At the optB88-vdW level, HfMo3N4 (space group P4/mmm) (remark: doubtful: it includes the strain energy of another functional's geometry) shows an enthalpy of formation of -0.7 eV atom⁻¹.

At the DFT (LDA) level, ZnSnCdO$_{3}$ (space group P4mm) shows an enthalpy of formation of -1.1 eV atom⁻¹.

According to optB88-vdW, Mo3TaS8 (space group P-6m2) has an enthalpy of formation of -1.3 eV atom⁻¹.

According to DFT-PBEsol, NbScBa$_{2}$O$_{6}$ (space group Pmm2) (+1.2% equibiaxial strain in (010)) has a cell length a of 4.133 Å, a cell length b of 8.161 Å, a unit cell dimension c of 4.187 Å, a ρ of 5.978 g/cm³, a mean NN distance of 2.144 Å and a maximum first-shell bond length around oxygen of 2.169 Å.

At the DFT-PBEsol level, a 2D slab of NbVTe$_{4}$ shows an electron work function of 5.0 eV.

At the DFT-r2SCAN level, Zr$_{2}$SrBaO$_{6}$ (space group Amm2) shows a calculated lowest direct band-gap energy E$_{dir}$ of 4.104 eV.

According to SevenNet-0 (machine-learned potential), cubic GeTe (space group Fm-3m) has a volume per atom of 27 Å^3/atom. In experiments on it, the volume is 27.27 Å³/atom (diffraction).

According to DFT (LDA), NbCrCSi (space group Pmm2) has a volume per atom of 12 Å^3/atom.

According to DFT-PBEsol, FeRuSc$_{2}$O$_{6}$ (space group C2/m) has a net magnetic moment μ of 0.3 μB/atom.

At the DFT (LDA) level, In3AlP3As (space group P3m1) (+1.5% uniaxial strain along [0001], other dimensions held) shows a calculated lowest direct band-gap energy E$_{dir}$ of 0.249 eV.

According to DFT-PBEsol, SnHfSe$_{2}$Te$_{2}$ (space group P-6m2) (external pressure of 3 GPa) has an average DOS within approximately ±0.2 eV of the Fermi level of 0.404 states/eV per atom.

At the DFT-PBEsol level, Ti$_{2}$SiGe (space group C2/m) shows an enthalpy of formation of -0.6 eV atom⁻¹.

At the DFT-r2SCAN level, Cu2O (space group Pn-3m) shows a lowest zone-center optical phonon frequency (negative if imaginary) of 72.04 1/cm.

According to DFT-r2SCAN, SnGe3O8 (space group P2) (+1% uniaxial strain along [001]) has an energy relative to the unstrained structure of 0.946 meV/atom and a uniaxial stress σ (positive in tension) of 3.381 GPa.

At the HSE06@PBE level, BAlNP (space group R3m) shows a calculated lowest direct band-gap energy E$_{dir}$ of 2.517 eV.

According to r²SCAN+SOC, NbPb2C2Sn (space group Imm2) (at 3 GPa) has an average DOS within approximately ±0.2 eV of the Fermi level of 0.630 states/eV per atom.

At the DFT-PBE level, a sheet of FeAu2SiS4 shows a highest spin magnetic moment among all atomic sites of 3.106 μ_B.

At the DFT-PBEsol level, CuAu-ordered AlGaN$_{2}$ shows an energy per atom referenced to the R3m atomic arrangement of -2.808 meV/atom.

At the DFT-r2SCAN level, a 2D slab of SnHfS$_{2}$Se$_{2}$ (uniaxial strain ε$_{xx}$ = +1%, x ∥ shortest lattice vector) shows a calculated lowest direct band-gap energy E$_{dir}$ of 0.802 eV.

At the DFT (LDA) level, 211 MAX phase AlNb$_{2}$C (remark: without LO-TO splitting) shows a highest Γ-point phonon frequency of 673 1/cm.

According to DFT-r2SCAN, MoSSe (space group P-6m2) (-0.75% biaxial strain in the (0001) plane) has a calculated E$_{gap}$ of 0.9 eV. As measured, MoSSe (P3m1) has an optical gap of 1.78 eV (film, 1 layer, 0 K, photoluminescence of the neutral exciton).

According to DFT-PBE, orthorhombic tridymite (SiO$_{2}$) (space group C222$_{1}$) (+2.4% equibiaxial strain in (001)) has a volume per atom of 17 Å^3/atom. When unstrained SiO2 (C2221) is measured, the volume is 15.08 Å³/atom (diffraction).

At the TASK level, Cd4SSe2Te (space group Cm) shows a m$_{h}$* (harmonic average over directions) of 0.363 m0.

At the DFT-PBEsol level, a 2D slab of GeCl$_{2}$ shows a VBM depth below vacuum of 6.9 eV.

According to DFT-PBEsol, Ru4Rh (space group I4/mmm) has an average DOS within approximately ±0.2 eV of the Fermi level of 1.081 states/eV per atom.

At the DFT (LDA) level, Mo$_{2}$SSe$_{3}$ (space group P-6m2) shows a volume per atom of 19 Å^3/atom.

According to DFT-PBEsol, t-ZrO$_{2}$ (-0.75% uniaxial strain parallel to [110]) has a cell length a of 3.575 Å, a unit cell dimension c of 5.185 Å, a ρ of 6.176 g/cm³, a mean NN distance of 2.071 Å, a d$_{min}$(Zr–first shell) of 2.071 Å and a maximum first-shell bond length around zirconium of 2.071 Å. Experimentally, unstrained ZrO2 (tetragonal, P42/nmc) has a = 5.11 Å (face-centred fluorite-type cell) and a density of 6.09 g/cm³ (ceramic, Y2O3-stabilised).

According to WC, LaCa$_{2}$CP (space group P4mm) has a volume per atom of 25 Å^3/atom.

According to DFT-PBE, Ni$_{3}$PdSi$_{4}$ (space group Pm) (+2.25% equibiaxial strain in (100)) has a maximum first-shell bond length around silicon of 2.786 Å and a strain along the (100) plane normal of -1.747 %.

At the DFT-HSE06 level, TiCaO$_{3}$ (space group Amm2) shows a calculated E$_{gap}$ of 3.8 eV. In experiments on TiCaO3 (Pnma), the band gap is 3.24 eV (powder, diffuse reflectance).

At the DFT-PBEsol level, wurtzite HgS (space group P6$_{3}$mc) shows a lowest zone-center optical phonon frequency (negative if imaginary) of 24.71 1/cm.

At the RPBE level, PbTiO2Se (space group P4/mmm) shows a volume per atom of 18 Å^3/atom.